Simulation summary

scalar-relativistic r2SCAN run on an isolated pair of neutral K and Mn atoms, lowest electronic state found, positive if the Mn end is positive finished: μ at 0.5 Å separation = -2.59 D, μ at 0.6 Å separation = 2.45 D, μ at 0.7 Å separation = 3.15 D, μ at 0.8 Å separation = 2.28 D, μ at 0.9 Å separation = 1.44 D, μ at 1 Å separation = 1.33 D
PBE0-D3(BJ)//ωB97X-D3(BJ) run on Ga⁻ formation from gaseous Ga(SiH3) by electron attachment with loss of neutral SiH3 (remark: not checked against measurements; an atom's spin-orbit lowering may be too small) finished: minimum energy thermochemically required for the reaction at 0 K = 1.91 eV
r2SCAN+rVV10 run on adsorbed Br2 on bare Ir(111), coverage 0.98 per nm², reacted: split into 2 × Br (on Ir), 1 Br-Br bond opened finished: closest bonding distance of adsorbate Br to surface Ir = 2.58 Å
DD-PBE0 on HSE06 geometries run on boron nitride (space group F-43m, No. 216), vacancy on the boron sublattice, charge 0, spin 3/2, about Td symmetry, nucleus: B with 4 N at 1.56 Å, 3.85 Å from the atom with the most spin, mean of 12 alike finished: a_iso(¹¹B) = 0.43 MHz, ¹¹B anisotropic hyperfine constant b (A∥ = a + 2b) = 0.29 MHz, nuclear quadrupole coupling constant of ¹¹B = -0.03 MHz, local spin population from Voronoi analysis = 0.004 electrons
ωB97M-V//r2SCAN+rVV10 run on clean GaN (11-20), reaction Mg (adatom) + Ga (top layer) → Mg (top layer) + Ga (adatom) (an adatom's exchange into the top layer), surface cell area 1.14 nm² (remark: not checked against measurements) finished: barrier height = 0.67 eV, reverse activation energy = 1.50 eV
r2SCAN on HSE06 geometries run on beta-Si3N4 (space group P63/m), Mg on Si's site next to O on N's site, charge +1, spin 1, on the N site with 3 Si at a mean 1.74 Å, about C1 symmetry, nucleus: N with 3 Si at 1.74 to 1.77 Å, 2.84 Å from the atom with the most spin finished: CQ(¹⁴N) = -1.23 MHz, local spin population from Voronoi analysis = 0.112 electrons
HISS run on amorphous indium gallium zinc oxide with In:Ga:Zn = 1:1:4 (remark: a learned potential made the glass; larger cells give narrower gaps) finished: computed band gap including tail states = 3.27 eV
r2SCAN run on half-Heusler PbAuY finished: lattice constant a = 6.796 Å; vs measured: a = 6.729 Å (quoted from the structure study of Marazza et al.)
ωB97M-V/SMD//B3LYP-D4 with no outer waters run on aqueous [Co(C4H2O4)(H2O)5] complex, octahedral, quartet, ligand bound by 1 carboxyl O; ligand, in any protonation state: maleate finished: HOMO eigenvalue = -9.547 eV, LUMO energy (may be a diffuse state) = 0.593 eV, implicit-solvent free energy of solvation = -217.5 kJ mol⁻¹, dipole moment = 16.74 D
PBE0-D3(BJ)//ωB97X-D3(BJ) run on gaseous VO, name: vanadium monoxide (remark: not checked against measurements) finished: ionisation energy (vertical) = 7.50 eV, VEA = 0.91 eV, electron affinity (adiabatic) = 0.93 eV, vertical detachment energy (VDE) of the anion = 0.94 eV
transition-state theory on optB88-vdW//r2SCAN+rVV10 (no better than guessing on published processes) run on bare (100)-oriented TiN relative to amorphous Si3N4 with surface group densities of 4.3 nm⁻² for NH2 and 4.3 nm⁻² for NH, initial uptake of RuO4 after the inhibitor acetylacetone (enol) (100 Pa; a layer with a one-molecule gap in each cell wherever it stays), p_precursor = 10 Pa (remark: r2SCAN+rVV10 missed its lab check on sticking probabilities; first steps on ideal surfaces, not a film's selectivity; one patch of a glass that a learned potential made; the limits are for a further step that takes 1 s or no time; the slab has a lower form; this approach missed its lab check on selectivity; uptake on TiN(100) is rough) finished: lower bound of log10 of the TiN(100)-to-Si3N4 uptake-rate ratio at 250 °C = 1.1, lower bound of log10 of the TiN(100)-to-Si3N4 uptake-rate ratio at 350 °C = 1.5, upper limit of the common logarithm of the ratio of the uptake rate on the (100) surface of TiN to that on Si3N4 at 250 °C = 2.4, upper limit of the common logarithm of the ratio of the uptake rate on the (100) surface of TiN to that on Si3N4 at 350 °C = 4.7
PBE0-D3(BJ) run on gaseous Zn(hfac)2, hfac: hexafluoroacetylacetonato finished: interatomic distance between the central zinc atom and the oxygen atom of the ligand = 1.941 Å, IAO net atomic charge on the central zinc atom = 1.55 e, QTAIM atomic charge q(Zn) at the central atom = 1.41 e
LAK + Boltzmann transport with a constant mean free path run on Sn3Zr5C (space group P6_3/mcm, No. 193), after r2SCAN structural relaxation (remark: the same calculation in r2SCAN missed its lab check; so anisotropic that a polycrystal's value can lie far from the mean) finished: apparent carrier density 1/(e·abs(⟨RH⟩)) at 295 K = 1.57 ×10²² cm⁻³, Hall mobility at 295 K divided by the mean free path in nm = 1.78 cm²/Vs
r2SCAN run on silicon, substitutional beryllium atom, charge -1, C3v but nearly Td symmetry, local vibrational mode: the highest of 2, mainly a stretch of Si-Be, degenerate (remark: a nearby empty level may soften the modes too much) finished: harmonic frequency shift on substituting ³⁰Si for ²⁸Si at a neighboring site 2.20 Å from the defect Be atom = -3.0 cm⁻¹
harmonic transition-state theory on optB88-vdW//rev-vdW-DF2 run on H atom transfer from adsorbed CH3CHC to the Si-terminated TaSi2(10-12) surface, leaving CH2CHC* (remark: the same calculation in rev-vdW-DF2 missed its lab check on barriers; the surface itself rearranges) finished: log10 of the reverse rate coefficient in s⁻¹ per surface site at 300 °C, for unit coverages of the reacting species = 5.2
LDA run on boron-doped wurtzite AlN (8.33% of cation sites), fully relaxed Al44B4N48 supercell, one special quasi-random structure finished: ε⊥(0) relative to c at fixed strain = 8.36, static relative permittivity εr along c at constant strain = 9.89